{"formula": "Cs2Te5", "sg": "C2/m", "xc": "HSE", "calculated band gap Eg [eV]": 1.16}
{"formula": "LaSe₂", "sg": "No. 28", "xc": "HSE", "calculated band gap Eg [eV]": 0.65, "measured": "LaSe2 (P21/c): band gap = 1.06 eV (film, optical transmission)"}
{"formula": "Cu₆SnWSe₄S₄", "sg": "No. 44", "case": "+0.8% (010) biaxial strain", "xc": "r2SCAN+SOC", "atomic volume [Å³ per atom]": 21.3}
{"formula": "CsNaGe₂H₆", "sg": "No. 6", "xc": "r²SCAN", "ρ [g/cm3]": 2.550, "average distance from each atom to its closest neighbor [angstrom]": 1.813, "unit-cell parameter a [angstrom]": 5.443, "b-axis lattice constant [angstrom]": 5.760, "length of lattice vector c [angstrom]": 6.572, "lattice parameter β (conventional cell) [°]": 103.9}
{"formula": "Al4S4TeSe", "sg": "Cm", "case": "-3% biaxial strain in the (100) plane", "xc": "HSEsol", "calculated band gap Eg [eV]": 1.21}
{"formula": "Nb₃B₂", "sg": "No. 127", "xc": "r²SCAN", "ρ [g/cm3]": 7.858, "average distance from each atom to its closest neighbor [angstrom]": 2.229, "unit-cell parameter a [angstrom]": 6.207, "length of lattice vector c [angstrom]": 3.295, "Nb-site bond distance averaged over the first neighbor shell [angstrom]": 2.598, "measured": "density = 7.95 g/cm³ (tetragonal, theoretical density), a = 6.185, c = 3.281 Å (U3Si2 type)"}
{"formula": "NaAgF₂", "sg": "No. 11", "xc": "HISS", "remark": "doubtful", "hole eff. mass (directional harmonic avg.) [m_e]": 2.009}
{"formula": "HfNb₃CN₃", "sg": "No. 156", "xc": "GGA-PBEsol", "ΔEf [eV per atom]": -1.26}